First-principles data

Crystal, Space group, Case, Functional, Result, lab value
PtSn3S7Se, R3m, "As substitutional on Se (As(Se)), site fraction 1/4", r2SCAN meta-GGA, a 7.469 Å; c lattice constant 17.58 Å; ⟨d⟩ from the doped site to its 3 NNs 2.676 Å; relative change in volume per atom 0.512 %, -
wurtzite silicon carbide, -, "N substitutional on C (N(C)), site fraction 1/18", r2SCAN meta-GGA, a 3.076 Å; c lattice constant 5.025 Å; ⟨d⟩ from the doped site to its 4 NNs 1.909 Å; relative change in volume per atom -0.361 %, -
Cu5AgI6, Pm, "Te substitutional on I (Te(I)) (site 1 of 6), doped with 16.7% tellurium", DFT (PBE), a 7.571 Å; lattice parameter b 4.294 Å; c lattice constant 10.80 Å; ⟨d⟩ from the doped site to its 4 NNs 2.565 Å; relative change in volume per atom -1.538 %, -
Sn2Ge3, Cm, -, DFT (PBEsol), a 14.13 Å; lattice parameter b 4.264 Å; c lattice constant 10.42 Å; β (conventional cell) 119.3 degrees, -
GaIn3S4, -, two-dimensional crystal, DFT (PBEsol), a 3.763 Å; lattice parameter b 6.535 Å; average nearest-neighbor distance 2.447 Å; thickness excluding van der Waals radii 5.147 Å; mean interatomic distance between sulfur and its 3 nearest neighbouring atoms 2.474 Å, -
Hf2CO, R-3m, -, DFT (PBEsol), a 3.229 Å; c lattice constant 15.92 Å; density 13.35 g/cm3; average nearest-neighbor distance 2.258 Å; minimum nearest-neighbour distance 2.226 Å, -
Pt2GeSi, Pmn21, -, DFT (PBE), a 3.654 Å; lattice parameter b 5.796 Å; c lattice constant 6.092 Å; density 12.63 g/cm3; average nearest-neighbor distance 2.483 Å; minimum nearest-neighbour distance 2.443 Å, -
InGaZnO4 (IGZO), R3m, "N substitutional on O (N(O)) (next to 3 In and 1 Zn), doped with 25% nitrogen", DFT (PBEsol), a 3.302 Å; c lattice constant 26.41 Å; ⟨d⟩ from the doped site to its 4 NNs 2.162 Å; relative change in volume per atom 1.378 %, -
GeSi5N8, R-3m, "O substitutional on N (O(N)) (next to 4 Si), site fraction 1/16", r2SCAN meta-GGA, a 5.537 Å; c lattice constant 13.63 Å; ⟨d⟩ from the doped site to its 4 NNs 1.977 Å; relative change in volume per atom 1.032 %, -
NiCo2Rh, Pmm2, -, DFT (PBE), a 2.597 Å; lattice parameter b 4.122 Å; c lattice constant 4.447 Å; density 9.747 g/cm3; average nearest-neighbor distance 2.530 Å; mean interatomic distance between cobalt and its 12 nearest neighbouring atoms 2.561 Å, -
Al3P2As, P1, "Ge substitutional on As (Ge(As)) (site 1 of 2), site fraction 1/4", DFT (PBE), a 3.909 Å; lattice parameter b 6.882 Å; c lattice constant 10.51 Å; ⟨d⟩ from the doped site to its 4 NNs 2.478 Å; relative change in volume per atom 0.420 %, -
monoclinic zirconia, P21/c, -, DFT (PBEsol), a 5.128 Å; lattice parameter b 5.213 Å; c lattice constant 5.295 Å; density 5.865 g/cm3; average nearest-neighbor distance 2.083 Å; β (conventional cell) 99.61 degrees, "a = 5.147, b = 5.204, c = 5.313 Å (X-ray powder diffraction, on the paper's own axes), density = 5.82 g/cm³ (baddeleyite, measured specific gravity, natural mineral)"
Sr3P4, Cc, -, r2SCAN meta-GGA, a 5.860 Å; lattice parameter b 17.43 Å; c lattice constant 7.741 Å, -
In2Ga2AlAs5, Cm, -, DFT (PBEsol), a 7.142 Å; lattice parameter b 4.126 Å; c lattice constant 17.06 Å, -
Al3PdHf2, R-3m, "Co substitutional on Pd (Co(Pd)), site fraction 1/4", DFT (PBE), a 5.296 Å; c lattice constant 12.55 Å; ⟨d⟩ from the doped site to its 6 NNs 2.540 Å; relative change in volume per atom -1.365 %, -
Co2NiRuSi8, Fmmm, -, DFT (PBEsol), a 7.576 Å; lattice parameter b 7.576 Å; c lattice constant 11.01 Å, -